Compound, Symmetry, System, Functional, Remark, Result, measured
InSn, P63/mmc, -, GGA-PBEsol, -, theoretical electronic band gap 0.00 eV, "InSn (phase not stated): band gap = 0 eV (a metal, no gap)"
ZrSi5N8, I-4, constrained to the GeSi5N8 lattice, HSE06@PBE, -, theoretical minimum direct energy gap 5.015 eV, -
LaCu2, P6/mmm, -, PBEsol+SOC, -, DOS within ~0.2 eV of E_F 0.607 states/eV per atom; average v_F 5.395 10⁵ m/s, -
Al2BN3, P3m1, at 4 GPa, r2SCAN meta-GGA, -, volume 8.8 Å3/atom, -
ScInN2, R-3m, "+3% biaxial strain in the (10-10) plane, other dimensions held", GGA-PBEsol, -, direction-averaged in-plane stress σ_ip (positive for tension) 12.20 GPa, -
PtVGeSi, Pm, -, r2SCAN meta-GGA, doubtful: it includes the strain energy of another functional's geometry, E_f -0.39 eV atom⁻¹, -
Hf2TiNbN4, R3m, "under biaxial strain of +2% in the (0001) plane, other dimensions fixed", GGA-PBEsol, -, DOS within ~0.2 eV of E_F 0.407 states/eV per atom; direction-averaged in-plane stress σ_ip (positive for tension) 12.11 GPa, -
Zn5Se4Te, I-4m2, -, PET-OMat-S+D3(BJ) (machine-learned potential), -, E_f -0.59 eV atom⁻¹, -
ZrRuSi, P-62m, under biaxial strain of -3% in the (0001) plane, PET-OMAD-S (machine-learned potential), -, volume 15.2 Å3/atom, unstrained ZrRuSi (P-62m): volume = 15.78 Å³/atom (diffraction)
GaP, -, sheet, GGA-PBE, -, theoretical electronic band gap 1.22 eV, -
tetragonal perovskite BaTiO3, -, -, WC, doubtful: it includes the strain energy of another functional's geometry, total energy with respect to the Amm2 structure 0.73 meV atom⁻¹, -
BeHg3Zn2S6, Cm, -, r2SCAN meta-GGA, -, unit-cell edge length a 20.71 Å; length of lattice vector b 3.913 Å; unit-cell parameter c 6.806 Å; density 5.947 g/cc; mean nearest-neighbor separation 2.315 Å; angle β between the conventional lattice vectors a and c 109.0 deg, -
Sr2TiNbO6, I4/m, "+2% uniaxial strain along [100], other dimensions held", r2SCAN meta-GGA, -, DOS within ~0.2 eV of E_F 0.223 states/eV per atom; energy difference ΔE with respect to the unstrained lattice 4.232 meV atom⁻¹; uniaxial stress σ (positive in tension) 5.733 GPa, -
GeSi2N4, Cc, -1.5% biaxial strain in the (001) plane, GFN1-xTB (tight binding), doubtful, directionally averaged hole effective mass (harmonic mean) 2.634 m_e, -
Sb2SeTe2, -, "atomically thin sheet, -1% equibiaxial in-plane strain", HSE06@PBE, "doubtful: the step to a band edge, which was taken from another method's bands, may not hold here", ionization potential 5.57 eV, -
Li2Ga2SSe3, P3m1, constrained to the In2Ga2SSe3 lattice, HSEsol, -, theoretical minimum direct energy gap 0.846 eV, -